[r²SCAN] Pb2TiO4 (P42/mbc): volume per atom = 16 Å³/atom
[HSE] Na2MgCd3Al2Te8 (P-4): volume per atom = 35 Å³/atom
[HSE] Cu6TiWTe8 (F-43m): volume per atom = 27 Å³/atom
[r²SCAN+U] Nd2CuSbO7 (Imma): volume per atom = 13 Å³/atom
[r²SCAN] TlBaLaSc2Se2S4 (Cc): volume per atom = 26 Å³/atom
[r²SCAN] CaNiH3 (Pm-3m): volume per atom = 9 Å³/atom; vs expt.: volume 8.96 Å³/atom (diffraction)
[r²SCAN+rVV10] Cs2(NO3)(N3) (Pmc2_1): volume per atom = 19 Å³/atom
[r²SCAN] Li4Cu3 (P6/mmm): volume per atom = 14 Å³/atom
[r²SCAN] Ti2VMn5Co4Ge4 (P-42m): volume per atom = 12 Å³/atom
[r²SCAN] La2Ti2O5S2 (I4/mmm): volume per atom = 16 Å³/atom
[r²SCAN] GePS (Pnna): volume per atom = 24 Å³/atom
[HSE] silicon telluride (Si2Te3) (P1): volume per atom = 38 Å³/atom